Calculations on CuNi2O4 [Fd-3m] with DFT (LDA) (remark: doubtful: a missing or small moment may come from starting with too little spin, or none) yield a D(E) averaged from about 0.4 eV below to about 0.4 eV above EF of 0.582 states/eV per atom.
With CHGNet 0.3.0 (machine-learned potential), we obtain for BaSrPdO3 [Imm2] a volume of 17.0 Å³ per atom.
With PET-MAD-S 1.6 (machine-learned potential), we obtain for Au3CuBi4 [P2/m] a formation enthalpy of 0.03 eV atom⁻¹.
With PBEsol+SOC, we obtain for Sb [Fm-3m] a D(E) averaged from about 0.2 eV below to about 0.2 eV above EF of 0.706 states/eV per atom and an average vF of 13.25 10⁵ m/s.
Calculations on Pd4FePt3 [I4/mmm] with PW91 yield a magnetization M of 0.62 μ_B/atom.
With SCAN, we obtain for MnTe [P6_3/mmc] (at 2 GPa) (remark: doubtful) a D(E) averaged from about 0.2 eV below to about 0.2 eV above EF of 0.098 states/eV per atom.
With HSE06@PBE, we obtain for rock salt CsF (at 1 GPa) a theoretical Eg^dir of 7.675 eV.
With DFT-PBEsol, we obtain for orthorhombic AgAlO2 (+2.4% biaxial strain in the (010) plane) (remark: doubtful) an εs of 10.2.
With DFT-PBE, we obtain for TiMoRu3Co3 [Pm] a volume of 12.9 Å³ per atom.
Calculations on NbPtS4 [P2/m] (on the lattice of NbPtSe4) with r²SCAN+D3(BJ) yield a mean nearest-neighbour (NN) spacing of 2.445 angstrom and a mean S-site bond distance (CN = 3) of 2.470 angstrom.
Calculations on cubic SrTiO3 [Pm-3m] (+2.4% uniaxial strain along [111], other dimensions held) with DFT-PBEsol yield a strain energy of 7.079 meV atom⁻¹ and a σ (uniaxial, tension positive) of 7.717 GPa.
Calculations on Ag2La2Si3O10 [I4/mmm] with DFT-PBE (remark: doubtful: it includes the strain energy of another functional's geometry) yield a formation enthalpy of -2.35 eV atom⁻¹.
With DFT-r2SCAN, we obtain for TiSi2C3 [I-4m2] (+2% biaxial strain in the (001) plane, other dimensions held) a strain energy of 12.66 meV atom⁻¹ and an average in-plane normal stress (+ tensile, − compressive) of 8.651 GPa.
With optB88-vdW, we obtain for SiGe7 [P-43m] (-0.8% biaxial strain in the (111) plane) (remark: doubtful: the gap is so narrow that the bands may be crossed or inverted) a theoretical electronic band gap of 0.13 eV.
Calculations on AlSn [P-6m2] (-4.5% uniaxial strain along [0001]) with DFT-PBE yield a softest optical mode frequency at q = 0 (negative if unstable) of 114.6 1/cm.
With DFT-PBEsol, we obtain for La2ScInO6 [P2_1/c] (+1.2% biaxial strain in the (001) plane) a theoretical electronic band gap of 4.12 eV.
With rev-vdW-DF2, we obtain for Ba2ZrTiS6 [P-3m1] (-1.2% biaxial strain in the (11-20) plane) a strain energy of 2.488 meV atom⁻¹ and an average in-plane normal stress (+ tensile, − compressive) of -1.358 GPa.
With DFT-r2SCAN, we obtain for HfCoNiSi2 [Cmme] (remark: doubtful: it includes the strain energy of another functional's geometry) an E − E(Cccm ordering) of -1.104 meV atom⁻¹.
Calculations on Se [C2/m] with DFT-PBEsol (remark: doubtful: the k-mesh, or the interpolation on it, may be too coarse) yield a D(E) averaged from about 0.2 eV below to about 0.2 eV above EF of 0.157 states/eV per atom.
Calculations on ZrHfN2 [P-6m2] with revPBE yield a theoretical electronic band gap of 0.00 eV.
In the lab, LiAlO2 (P41212) shows a formation enthalpy of -1190 kJ/mol (298 K, Kubaschewski's thermochemical tables). With SevenNet-0 (machine-learned potential), we obtain for LiAlO2 [R3m] a formation enthalpy of -2.66 eV atom⁻¹.
With PBE+D3(BJ), we obtain for HfTiBr5Cl3 [P1] a volume of 29.2 Å³ per atom.
Calculations on a two-dimensional structure of BiSbSe3 with PBE+D3(BJ) yield a formation enthalpy of -0.29 eV atom⁻¹.
Calculations on CuNiCl4 [Cmmm] with PET-OMat-S (machine-learned potential) (remark: doubtful: it relaxed to a cell whose proportions differ from the given one's by over 8%) yield a volume of 21.4 Å³ per atom.